Calculated properties

compound; symmetry; theory; V/N [A^3/atom]; lab value
α-YSF; -; DFT (r2SCAN); 16.2; YSF (P63/mmc): volume 19.75 Å³/atom (diffraction)
RbScSiO4; P63; DFT (r2SCAN); 17.4; -
ScZrGa2; I41md; DFT-PBE; 19.7; -
Sr2Ge3O8; C2/m; hybrid DFT (HSE06); 12.6; -
LaScSbF; I4/mmm; r2SCAN+rVV10; 22.5; -
AlTaO4; F-43m; DFT (r2SCAN); 23.6; AlTaO4 (C2/m): volume 11.73 Å³/atom (diffraction)
SrNiGe2; Cmcm; DFT (r2SCAN); 19.7; -
SbSI; Pnma; DFT (r2SCAN); 34.8; volume 29.49 Å³/atom (diffraction)